DFT results

formula  space group  method  remark  bulk modulus [GPa]  lab value
As6 In7 Sb1  R3m  DFT (PBEsol)  -  53  -
Al2 Cu2 Pt1  Cm  EAM (force field)  -  122  -
Ag1 F5 Rb1  C2/m  PET-MAD-S 1.6 (machine-learned potential)  -  26  -
As1 B3 P1 Sb1  P3m1  DFT (PBEsol)  -  133  -
MgCdZn4Se6  Pmm2  DFT (PBEsol)  -  59  -
Bi1 In1 O2 Y6  Fm-3m  MACE-MPA-0 (machine-learned potential)  -  58  -
As1 O4 Ru1  I4_1md  DFT (PBEsol)  -  205  -
Al5As4Sb  Imm2  PET-OMAD-S (machine-learned potential)  -  63  -
Ag4 Al1  Immm  EAM (force field)  -  97  -
Cd1 Pb3 S1 Se2 Te1  Cm  DFT (PBEsol)  -  29  -
Al1 I4 Na1  I-4  HSE06 hybrid DFT  -  3  -
CsLaTeSe  R3m  PET-MAD-S 1.6 (machine-learned potential)  -  28  -
Cd3 S1 Se1 Te1  Imm2  DFT-LDA  -  54  -
Be1 Se3 Te2 Zn4  Imm2  DFT (PBEsol)  -  60  -
BaGa2Se2Te2  Cccm  HSE06 hybrid DFT  -  25  -
La2S2Se  Immm  PET-OMat-S+D3(BJ) (machine-learned potential)  -  49  -
AgHg2GaS4  I-42m  PET-OMAD-S (machine-learned potential)  -  63  -
S2 Te3 Zn5  I-4m2  Stillinger-Weber (force field)  -  77  -
Hg1 La2 Pt2  Immm  r2SCAN meta-GGA  doubtful: it relaxed to a cell whose proportions differ from the given one's by over 8%  85  -
Au1 In1 La1 Pt1  R3m  SevenNet-l3i5 (machine-learned potential)  -  73  -
Cl2 K5 N1  R-3m  PET-MAD-S 1.6 (machine-learned potential)  -  16  -
Cu2 Ir1  P-3m1  PET-MAD-S 1.6 (machine-learned potential)  -  184  -
Al3 Bi2 Ga1 Sb2  Fmm2  DFT (PBEsol)  -  47  -
CsLiTe  P4/nmm  MACE-MPA-0 (machine-learned potential)  -  16  -
Ca2SnTe3  Immm  DFT (PBEsol)  -  42  -
Al4 As3 Sb1  Amm2  DFT-LDA  -  69  -
MgCdZn4Te6  P3m1  DFT (PBEsol)  -  45  -
Ag1 Pd1 Y2  P4/mmm  DFT (PBEsol)  -  86  -
N3 Ta2 W1  Amm2  SevenNet-0 (machine-learned potential)  -  332  -
Cu1 P1 Pt1 S2  Cmc2_1  DFT (PBEsol)  -  136  -
RbKZn2F6  Fm-3m  DFT (PBEsol)  -  80  -
O4 Sc1 V1  P2/c  DFT (PBEsol)  -  164  O4 Sc1 V1 (zircon, I41/amd): bulk modulus = 178 GPa (300 K, high-pressure powder XRD)